Ru2Si, (010) film, ~8 Å thick | PBEsol | lattice constant a: 5.234 Å | lattice constant b: 7.388 Å | mean distance to the nearest neighbour: 2.403 Å | height between the outermost atoms: 6.040 Å
SnCuCa (No. 129), point defect Ni(Cu), 1-in-8 replacement | r2SCAN | lattice constant a: 4.486 Å | lattice constant c: 6.890 Å | mean distance from the doped site to its 4 nearest neighbours: 2.602 Å | change in volume per atom: -0.424 %
Ga7Te10 (No. 155), point defect Al(Ga) (site 1 of 3), 1-in-14 replacement | r2SCAN | lattice constant a: 14.60 Å | lattice constant c: 18.07 Å | mean distance from the doped site to its 4 nearest neighbours: 2.635 Å | change in volume per atom: 0.269 %
AlZn3La2Ge4 (No. 21), point defect Ni(Ge) (site 1 of 3), 1-in-12 replacement | r2SCAN | lattice constant a: 6.251 Å | lattice constant b: 6.242 Å | lattice constant c: 10.14 Å | mean distance from the doped site to its 4 nearest neighbours: 2.434 Å | change in volume per atom: -2.235 %
Nb5Si3 (No. 140), point defect Au(Nb) (11-fold site), 10% Au doping | r2SCAN | lattice constant a: 6.610 Å | lattice constant c: 11.86 Å | mean distance from the doped site to its 11 nearest neighbours: 2.910 Å | change in volume per atom: 0.526 %
Sn2BaRb2Se4 (No. 12), point defect Sb(Se) (6-fold site), 1-in-12 replacement | r2SCAN | lattice constant a: 18.68 Å | lattice constant b: 4.250 Å | lattice constant c: 8.980 Å | mean distance from the doped site to its 2 nearest neighbours: 2.920 Å | change in volume per atom: 0.123 %
Mg3Y3Rh2Zn (P31m) | r2SCAN | lattice constant a: 7.456 Å | lattice constant c: 3.949 Å
t-ZrO2 | r2SCAN (remark: doubtful: two programs disagree under PBEsol) | lattice constant a: 3.603 Å | lattice constant c: 5.226 Å | mean distance to the nearest neighbour: 2.077 Å [experiment: a = 5.11 Å (tetragonal, face-centred fluorite-type cell)]
Ta2N (No. 162), point defect Ge(Ta), 5.56% Ge doping | r2SCAN | lattice constant a: 5.296 Å | lattice constant c: 4.937 Å | mean distance from the doped site to its 3 nearest neighbours: 2.427 Å | change in volume per atom: 0.473 %
GaAlPSb (P3m1) | r2SCAN | lattice constant a: 4.110 Å | lattice constant c: 20.21 Å
Ga4B3P7 (No. 8) | r2SCAN | lattice constant a: 15.75 Å | lattice constant b: 3.548 Å | lattice constant c: 8.780 Å
Ag2S3 (No. 43) | r2SCAN | lattice constant a: 12.29 Å | lattice constant b: 16.59 Å | lattice constant c: 4.636 Å | density: 4.385 g/cm³ | mean distance to the nearest neighbour: 2.237 Å | shortest distance between two atoms: 2.085 Å
cubic TiSrO3 (No. 221), point defect Re(Sr), 1-in-8 replacement | HSE06 (remark: doubtful: the cell's symmetry or starting geometry may have kept it from a lower structure) | lattice constant a: 3.889 Å | mean distance from the doped site to its 12 nearest neighbours: 2.747 Å | change in volume per atom: -0.427 %
Al6Ca4O13 (No. 217) | HSE06 | lattice constant a: 8.798 Å [experiment: a = 8.86 Å (sodalite type, single crystal, X-ray diffraction)]
SrAuAg (P-6m2) | r2SCAN | lattice constant a: 4.762 Å | lattice constant c: 3.951 Å | density: 8.398 g/cm³ | mean distance to the nearest neighbour: 2.962 Å | shortest distance between two atoms: 2.749 Å
AlAgS2 (No. 156), point defect Zr(Ag), 1-in-9 replacement | r2SCAN | lattice constant a: 3.515 Å | lattice constant c: 6.956 Å | mean distance from the doped site to its 4 nearest neighbours: 2.660 Å | change in volume per atom: 1.417 %
Ni3PtCo3 (No. 176) | r2SCAN | lattice constant a: 6.704 Å | lattice constant c: 4.111 Å | density: 11.37 g/cm³ | mean distance to the nearest neighbour: 2.474 Å | shortest distance between two atoms: 2.455 Å
Sn2RuZr6 (No. 189) | r2SCAN | lattice constant a: 8.058 Å | lattice constant c: 3.503 Å
Ga3Fe (No. 136) | PBEsol | lattice constant a: 6.175 Å | lattice constant c: 6.461 Å [experiment: a = 6.267, c = 6.56 Å (tetragonal, powder XRD)]
Pd2LaMg10 (No. 69), point defect Ba(La), 1-in-4 replacement | r2SCAN | lattice constant a: 5.741 Å | lattice constant b: 13.72 Å | lattice constant c: 14.63 Å | mean distance from the doped site to its 20 nearest neighbours: 3.723 Å | change in volume per atom: 1.160 %
Ba2CuO2F (R-3m), Mg substituting for Cu, 1 in 7 | r2SCAN | lattice constant a: 4.211 Å | lattice constant c: 25.41 Å | mean distance from the doped site to its 2 nearest neighbours: 1.878 Å | change in volume per atom: 0.769 %
ordered Si0.5Ge0.1Sn0.4 (No. 119), point defect B(Si) (site 3 of 3), 1-in-15 replacement | r2SCAN | lattice constant a: 4.145 Å | lattice constant c: 29.49 Å | mean distance from the doped site to its 4 nearest neighbours: 2.253 Å | change in volume per atom: -2.603 %
ordered Hf0.5Zr0.5Ga3 (No. 123), point defect Al(Ga) (next to 8 Ga and 4 Hf), 1-in-24 replacement | r2SCAN | lattice constant a: 4.067 Å | lattice constant c: 8.191 Å | mean distance from the doped site to its 12 nearest neighbours: 2.865 Å | change in volume per atom: -0.006 %
CdO (Fm-3m), V substituting for Cd, 1 in 16 | r2SCAN (remark: doubtful: the run may have ended in a false, metastable or unconverged electronic or spin state) | lattice constant a: 4.691 Å | mean distance from the doped site to its 6 nearest neighbours: 2.129 Å | change in volume per atom: -0.973 %